PdTl2 (space group I4/mcm)
functional: r²SCAN
V/N: 23 Å³/atom
measured: volume = 21.58 Å³/atom (diffraction)

Na3Y3I2Br10 (space group P2/m)
functional: GGA-PBE
net spin moment: 0.0 μB per atom

SrZn intermetallic (space group No. 62)
functional: r²SCAN
crystal density: 4.04 g cm⁻³
cohesive energy E_c: 1.83 eV atom⁻¹

thulium iridium platinum boride (TmIrPtB) (space group No. 153)
functional: GGA-PBE
bulk modulus K: 177 GPa

SbClF2 (space group No. 40)
functional: r2SCAN+rVV10
V/N: 21 Å³/atom

cesium cyanide (space group No. 160)
functional: r²SCAN
crystal density: 3.46 g cm⁻³
energy above the convex hull of competing phases: 89 meV/atom
cohesive energy E_c: 4.74 eV atom⁻¹
measured: CsCN (Pm-3m): density = 3.34 g/cm³

Fe2Ni3Te2O12 (space group No. 1)
functional: r²SCAN
calculated lowest direct bandgap: 1.39 eV

Hf2ZrAu intermetallic (space group No. 131)
functional: r²SCAN
crystal density: 13.14 g cm⁻³
energy above the convex hull of competing phases: 33 meV/atom
cohesive energy E_c: 5.78 eV atom⁻¹
density of states at the Fermi level: 0.89 per eV per atom

lithium iron oxide (Li2FeO3) (space group No. 15), double counting: following, kelvin: 600
functional: PBEsol+DMFT at 600 K
proportion of states on the magnetic ions at that gap's poorer edge: 0.0 %

potassium sodium oxide (KNaO) (space group No. 129)
functional: HSE
calculated lowest direct bandgap: 4.06 eV

Cs2HgSe2O6 (space group No. 166)
functional: r²SCAN
enthalpy of formation: -1.2 eV atom⁻¹

lutetium scandium tin iodide (LuScSnI2) (space group No. 10)
functional: r²SCAN
V/N: 34 Å³/atom

La4Cu3MoO12 (space group R3m)
functional: r²SCAN
remark: the magnetic order is undecided
max. atomic moment: 0.55 μ_B
J_s: 0.04 T
magnetic energy difference ΔE = E_other − E_FM (lowest-energy other order): -47 meV per magnetic atom

cadmium platinum chloride (CdPtCl6) (space group No. 146)
functional: r2SCAN+rVV10
V/N: 25 Å³/atom

BiBaO2Cl (space group No. 63)
functional: an optimally tuned hybrid (PBE-based)
tuned short-range exact-exchange mixing parameter: 20.5 %
position variance ⟨r²⟩ − ⟨r⟩² of the tuning Wannier function: 1.44 Å²

rubidium manganese telluride (Rb2Mn3Te4) (space group No. 72)
functional: r2SCAN+rVV10
calculated E_gap: 1.9 eV